Crystal & Symmetry & System & Method & Remark & Conduction band minimum below the vacuum level [eV] & experiment \\
\hline
rhombohedral RbLaF$_{4}$ & R$\bar{3}$m & (11$\bar{2}$0) slab, 6.2-Å-thick slab & LDA & - & 1.40 & - \\
triclinic MnSb$_{2}$F$_{12}$ & P$\bar{1}$ & isolated sheet, 1 layer thick & r2SCAN+rVV10 & - & 5.61 & - \\
ZrO2 & P42/nmc & (100) surface, 5.4 Å film & r2SCAN & - & 1.94 & ZrO2 (phase not stated): electron affinity = 2.4 eV \\
beta-InSe & - & isolated sheet, 3-layer & LDA & - & 4.85 & InSe (layered, R3m): electron affinity = 4.45 eV (few layers) \\
B4 MgO & - & (11$\bar{2}$0) slab, 6.6-Å-thick slab & HSE06+D3(BJ) & - & 2.21 & MgO (Fm-3m): electron affinity = 1 eV \\
Ge2PBr & - & neutral P-on-Br antisite in a sheet, under +2% of biaxial strain in its plane, 32-atom cell & PBEsol & doubtful & 4.79 & - \\
β-Ga$_{2}$Se$_{3}$ & Cc & (010) slab, 11.7-Å-thick slab & PBE & - & 3.91 & - \\
beta-Si$_{3}$N$_{4}$ & P6$_{3}$/m & (0001) slab, 4.4-Å-thick slab & PBE0@PBE & - & 3.72 & Si3N4 (amorphous): electron affinity = 2.1 eV \\
monoclinic ordered InP$_{0.75}$As$_{0.25}$ & Cm & (010) slab, 10.5-Å-thick slab & PBEsol & - & 4.05 & - \\
tetragonal Li$_{3}$PS$_{4}$ & I$\bar{4}$2m & (100) slab, 5.5-Å-thick slab & PW91 & - & 2.73 & - \\
rhombohedral Sb & - & (0001) slab, 3.7-Å-thick slab & PBEsol & - & 4.21 & - \\
rocksalt KF & - & (001) slab, 10.6-Å-thick slab & PBE+D3 & - & 0.76 & - \\
Ge4TeSe3 & - & sheet & PBE & - & 3.37 & - \\
orthorhombic ordered Hf$_{0.5}$Zr$_{0.5}$O$_{2}$ & Pmmn & (010) slab, 7.2-Å-thick slab & r2SCAN & - & 2.19 & - \\
CdSn5O6 & Pm & sheet, 1 layer & LDA & doubtful & 3.47 & - \\
vacancy-ordered double perovskite Rb$_{2}$SnCl$_{6}$ & - & (111) slab, 17.5-Å-thick slab & r2SCAN & - & 4.02 & - \\
orthorhombic MgHg$_{3}$ZnTe$_{5}$ & Imm2 & (100) slab, 4.5-Å-thick slab & optB88-vdW & - & 3.54 & - \\
monoclinic ordered Ga$_{0.75}$Al$_{0.25}$Sb & Cm & (010) slab, 8.7-Å-thick slab & PBE+D4 & - & 3.95 & - \\
Pb2STe & R-3m & (11-20) surface, 4.4 Å film & r2SCAN & - & 3.19 & - \\
wurtzite AlP & P63mc & (10-10) surface, 16.8 Å film & PBE & - & 3.85 & - \\
rhombohedral InGaPAs & R3m & (11$\bar{2}$0) slab, 6.2-Å-thick slab & PBE & - & 4.62 & - \\
rhombohedral GaAlSbAs & R3m & (11$\bar{2}$0) slab, 4.2-Å-thick slab & r2SCAN+D3(BJ) & - & 3.63 & - \\
orthorhombic NaSi$_{2}$N$_{3}$ & Cmc2$_{1}$ & (110) slab, 4.8-Å-thick slab & LDA & - & 1.71 & - \\
WSSe & - & sheet & HSE06 & doubtful & 3.27 & - \\